DFT results

| Compound | Space group | Case | experiment | Functional | Remark | ω_max(Γ) [1/cm] |
|---|---|---|---|---|---|---|
| Cs2Al2As2S | C2/m | at 4 GPa | - | PET-OMat-S (machine-learned potential) | without LO-TO splitting | 442 |
| Cu2As | Fm-3m | on the lattice of Rh2As | - | HSE12 | without LO-TO splitting | 212 |
| WMoSe4 | Cm | - | - | GFN1-xTB (tight binding) | doubtful: it relaxed to a cell whose proportions differ from the given one's by over 8%; without LO-TO splitting | 304 |
| GaAl3N4 | R-3m | +1.5% uniaxial strain along [1-100] | - | r²SCAN | without LO-TO splitting | 829 |
| AuMg4 | I4/mmm | - | - | r²SCAN | without LO-TO splitting | 293 |
| zinc-blende aluminum nitride | - | +1.2% shear strain between [001] and [110] | AlN (F-43m): highest zone-centre phonon 646 cm⁻¹ (film, infrared spectroscopic ellipsometry) | PET-OMAD-S (machine-learned potential) | without LO-TO splitting | 650 |
| GaAl3PAs3 | Amm2 | - | - | PBEsol | without LO-TO splitting | 405 |
| LaCuGa6 | P4/mmm | - | - | PBEsol | without LO-TO splitting | 266 |
| La6IrO12 | R-3 | +0.8% uniaxial strain along [0001] | - | MACE-MPA-0+D3(BJ) (machine-learned potential) | without LO-TO splitting | 583 |
| GdTeF | P4/nmm | - | - | SevenNet-l3i5+D3(BJ) (machine-learned potential) | without LO-TO splitting | 233 |
| InSnSb | P3m1 | - | - | r²SCAN | without LO-TO splitting | 126 |
| Zn4Si | I-42m | on the lattice of Au4Si | - | r²SCAN | without LO-TO splitting | 292 |
| Mg3HgS4 | P-43m | +2% biaxial strain in the (110) plane | - | PBEsol | without LO-TO splitting | 333 |
| B20 PtAl | P2_13 | +1.5% shear strain between [110] and [001] | - | SevenNet-0 (machine-learned potential) | without LO-TO splitting | 301 |
| Ag3SbO4 | P-43n | +2% uniaxial strain along [110], other dimensions held | - | r²SCAN | without LO-TO splitting | 680 |
| KRb3Pt2H4 | P-4m2 | - | - | r2SCAN+D3(BJ)-ATM | without LO-TO splitting | 2015 |
| C11b Cr2Al | I4/mmm | -1.6% biaxial strain in the (110) plane | - | HSE06 | without LO-TO splitting | 445 |
| BaAuGa2Si | I4mm | - | - | PBEsol | without LO-TO splitting | 275 |
| TlHSe | P-1 | - | - | rVV10 | without LO-TO splitting | 4242 |
| barium oxide | F-43m | - | BaO (Fm-3m): highest zone-centre phonon 146 cm⁻¹ (infrared TO mode) | r²SCAN | without LO-TO splitting | 265 |
| Ge2Si3 | R-3m | - | - | PBEsol | without LO-TO splitting | 488 |
| TiRh5 | Cmmm | +2% uniaxial strain along [001], other dimensions held | - | PBEsol | without LO-TO splitting | 252 |
| Li2ClI | I-42d | -3% biaxial strain in the (001) plane | - | r²SCAN | without LO-TO splitting | 397 |
| Y2LuInO | P4/mmm | at 15 GPa | - | MACE-MPA-0 (machine-learned potential) | without LO-TO splitting | 438 |
| Tl2HSBr | P4mm | - | - | LDA | without LO-TO splitting | 2450 |
| Sn5GeSi3C3 | Cm | -1% biaxial strain in the (010) plane | - | PBEsol | without LO-TO splitting | 589 |
| Na2PdH6 | Fm-3m | +3% uniaxial strain along [001], other dimensions held | - | r2SCAN+D3(BJ) | without LO-TO splitting | 2007 |
| CdAlSbSe | R3m | -2% biaxial strain in the (0001) plane | - | r²SCAN | without LO-TO splitting | 348 |
| Ba3Au2Cd2As4 | P-3m1 | - | - | PBEsol | without LO-TO splitting | 168 |
| Zn3Al | C2/m | - | - | SevenNet-0 (machine-learned potential) | without LO-TO splitting | 199 |
| SrLaAuGa | F-43m | - | - | PET-OMat-S (machine-learned potential) | without LO-TO splitting | 128 |
| SiSTe | R-3m | - | - | rVV10 | without LO-TO splitting | 396 |